First-principles data

[DFT-HSE06] Ga4BPAs4 [Imm2, no. 44], -1% (100) biaxial strain: lattice constant a = 3.842 Å, lattice constant b = 3.798 Å, lattice constant c = 27.43 Å, density = 5.148 g/cm³, mean distance to the nearest neighbour = 2.329 Å, shortest distance from Ga to its first shell of neighbours = 2.346 Å
[PET-OMAD-S+D3(BJ) (machine-learned potential)] beryllium cadmium sulfide (BeCd6S7) [R3, no. 146]: formation energy = -0.7 eV per atom
[BEEF-vdW] intermetallic Ag9Al5Ga [R3, no. 146] (remark: doubtful: it includes the strain energy of another functional's geometry): formation energy = 0.0 eV per atom
[PET-OMat-S (machine-learned potential)] TiWPtSi3 [Amm2]: bulk modulus = 158 GPa
[r2SCAN+D3(BJ)-ATM] C14H14N4S6 [P-1, no. 2]: volume = 12 Å³ per atom
[DFT-HSE06] CdGe2O2Cl2 [C2/m, no. 12]: computed smallest direct gap = 3.325 eV
[PBEsol+SOC] intermetallic CoNi3 [I4/mmm, no. 139]: net magnetic moment = 0.9 μB per atom [observed: Co0.25Ni0.75 (alloy, Fm-3m): saturation moment per atom 0.89 μB]
[DFT-PBEsol] Ti2GaC MAX phase, +3% (11-20) biaxial strain: volume = 14 Å³ per atom
[DFT-r2SCAN] YSiGe [P6/mmm, no. 191]: lattice constant a = 4.237 Å, lattice constant c = 23.67 Å, density = 5.135 g/cm³, mean distance to the nearest neighbour = 2.672 Å
[DFT-r2SCAN] Sc4PSeS2 [Imma, no. 74], Imma-ordered, unlike-pair fraction 62%: density = 3.910 g/cm³, mean distance to the nearest neighbour = 2.621 Å, lattice constant a = 7.494 Å, lattice constant b = 10.65 Å, lattice constant c = 7.535 Å
[SevenNet-l3i5 (machine-learned potential)] Ag [Fm-3m, no. 225]: longitudinal speed of sound in a polycrystal = 3.508 km/s, transverse speed of sound in a polycrystal = 1.476 km/s, elastic Debye temperature = 189.4 K [observed: longitudinal speed of sound 3640 m/s, or 3.64 km/s (fcc, 293 K), transverse speed of sound 1.59 km/s (polycrystal, 293 K), Debye temperature 220 K (approximate, rounded value)]
[rev-vdW-DF2] stibnite Sb2S3 [Pnma, no. 62], under +2.25% shear between [001] and [010]: mean electron effective mass = 0.43 electron masses
[DFT (LDA)] Ta4SnC2Se [P-6m2, no. 187], ε_[1-100] = +3%, uniaxial: density of states within about 0.2 eV of the Fermi level = 0.358 states/eV per atom
[DFT-r2SCAN] Ba2AlBi5 [I4mm] (remark: without LO-TO splitting): highest zone-center phonon frequency = 174 cm⁻¹
[DFT-HSE06] ordered Al0.5In2.5Zr2 [P4/mmm, no. 123] (remark: doubtful: it includes the strain energy of another functional's geometry): formation energy = -0.3 eV per atom
[DFT-PBEsol] Ba4GeTeIBr [Imma, no. 74], Imma-ordered, unlike-pair fraction 50%: volume = 40 Å³ per atom
[PET-OMat-S (machine-learned potential)] lanthanum titanium nickel germanide (LaTiNi2Ge2) [P-3m1, no. 164]: formation energy = -0.7 eV per atom
[DFT-r2SCAN] intermetallic Zr2Co2Sn [P4/mbm, no. 127], ε_[001] = +3%, uniaxial: lattice constant a = 7.079 Å, lattice constant c = 3.372 Å, density = 8.236 g/cm³, mean distance to the nearest neighbour = 2.638 Å, shortest distance from Zr to its first shell of neighbours = 2.643 Å, longest distance from Zr to its first shell of neighbours = 2.708 Å
[DFT-PBEsol] Co6Sn5Al [Cmmm], +3.6% biaxial strain in the (010) plane: net magnetic moment = 0.3 μB per atom
[BEEF-vdW] intermetallic Co2NiCu [P2_1/m, no. 11] (remark: doubtful: it includes the strain energy of another functional's geometry): formation energy = 0.1 eV per atom
[DFT (LDA)] NaCl-type SrO: bulk modulus = 104 GPa [observed: bulk modulus 91 GPa (NaCl type, mean cation polyhedral modulus, equals crystal's by symmetry)]
[DFT-PBEsol] dysprosium copper boride (DyCu3B2) [P6/mmm, no. 191] (remark: doubtful): density of states within about 0.2 eV of the Fermi level = 1.397 states/eV per atom
[TM] intermetallic SrMgAg2In2 [P-3m1, no. 164], +0.5% (0001) biaxial strain: computed band gap = 0.0 eV
[BEEF-vdW] intermetallic NiAu8 [I4/mmm, no. 139], ε_[100] = +1%, uniaxial: density of states within about 0.2 eV of the Fermi level = 0.382 states/eV per atom
[OFR2] C6H10S6 [C2, no. 5], under an applied pressure of 6 GPa: computed band gap = 1.5 eV
[DFT-r2SCAN] AgCuZn4 [C2/m]: shortest distance from Zn to its first shell of neighbours = 2.586 Å, longest distance from Zn to its first shell of neighbours = 3.058 Å
[PET-OMat-S (machine-learned potential)] Ba2In2O5 [Ima2], +1% biaxial strain in the (001) plane: volume = 18 Å³ per atom [observed: unstrained Ba2In2O5 (Ima2): volume 16.97 Å³/atom (diffraction)]
[PET-OMat-S (machine-learned potential)] palladium selenide (Pd6Se) [R-3m, no. 166]: shear modulus (Hill average) = 18.09 GPa, Young's modulus (Hill average) = 52.17 GPa, elastic constant C11 = 203.5 GPa, elastic constant C12 = 141.9 GPa, elastic constant C13 = 101.7 GPa, elastic constant C33 = 245.5 GPa
[DFT-r2SCAN] intermetallic NiPtBi3 [P2_1/m, no. 11], ε_[001] = -1.5%, uniaxial: density of states within about 0.2 eV of the Fermi level = 0.512 states/eV per atom
[DFT-PBEsol] MnGaNO [Pca21] (remark: not the ground state; doubtful): refractive index at 589 nm = 2.465
[DFT-PBEsol] TiMoCo5Pt [Pmm2]: density of states within about 0.2 eV of the Fermi level = 0.909 states/eV per atom, shear modulus (Hill average) = 152.8 GPa, Young's modulus (Hill average) = 385.2 GPa, Poisson's ratio (Hill average) = 0.260, longitudinal speed of sound in a polycrystal = 6.477 km/s, transverse speed of sound in a polycrystal = 3.688 km/s
[SevenNet-0+D3(BJ) (machine-learned potential)] lithium mercury thallium selenide (LiHg2TlSe4) [I-42m, no. 121]: lowest optical phonon at the zone centre (negative if imaginary) = 10.43 cm⁻¹